Computed values

AgAlSe<sub>2</sub> (P3m1, no. 156), -0.75% [1-100] uniaxial strain / DFT-r2SCAN / computed band gap 1.46 eV; vs experiment: unstrained AgAlSe2 (I-42d): band gap = 2.55 eV
Ti<sub>2</sub>W (C2/m, no. 12) / vdW-DF3-opt2 / density of states within about 0.2 eV of the Fermi level 1.540 states/eV per atom
Y<sub>2</sub>SbTe (P4/mmm, no. 123) / DFT (LDA) / formation energy -1.40 eV/atom
Ti<sub>4</sub>N<sub>2</sub>PSe (P-6m2, no. 187) / TPSS (remark: doubtful: it includes the strain energy of another functional's geometry) / formation energy -1.49 eV/atom